At the PBEsol level, a film with its surfaces parallel to the (110) planes of Mg3PdZn (thickness t ≈ 9 Å (ordered-cell indices), In substitution at the outermost Mg sites) shows a mean distance to the nearest neighbour of 2.716 Å, a height between the outermost atoms of 7.649 Å and a distance from a replaced site to the nearest atom of the rest of the film of 2.754 Å. At the r²SCAN level, orthorhombic ordered Si0.375Ge0.625 (Amm2, No. 38) shows a highest zone-centre vibration of the computed cell of 430.5 cm⁻¹ and an energy of mixing from Si and Ge in the I4/mmm structure of 13.74 meV/atom. At the r²SCAN level, monoclinic Al2GaHf3PdRh2 (Cm, No. 8) shows a lattice constant a of 7.264 Å, a lattice constant b of 12.45 Å and a lattice constant c of 3.359 Å. According to r2SCAN+rVV10, Cr3Si-type PtTi3 has a volume of 15.7 Å³/atom. In experiments on PtTi3 (Pm-3n), the volume is 15.91 Å³/atom (diffraction). At the PBEsol level, the Se_Pb^{0} defect in tetragonal ordered PbSe0.5Te0.5 (I41/amd, No. 141) (32-site supercell) (remark: doubtful: the moment doesn't fit the electron count, so bands are partly filled on this k-mesh) shows a net spin moment of the cell of 0.936 μB and a largest spin moment on one atom of 0.299 μB. At the HSE06 level, Ni substituting for Ag in AgBC4N4 (P-43m) (1 in 4) shows a calculated widest gap near the Fermi level of 1.781 eV, a calculated gap between filled and empty levels of 1.184 eV, a net spin moment of the cell of 1 μB and a largest spin moment on one atom of 1.055 μB. According to PBEsol, the V_As^{0} defect (next to 2 Al and 2 Ga) in monoclinic Al5As2GaP4 (Cm, No. 8) (36-atom simulation cell, with respect to the elemental phases) (remark: doubtful) has a defect formation energy of 3.27 eV. According to PBEsol+U, CsFeF4 (P4/nmm) (remark: not the ground state) has a largest spin moment on one atom of 3.969 μB.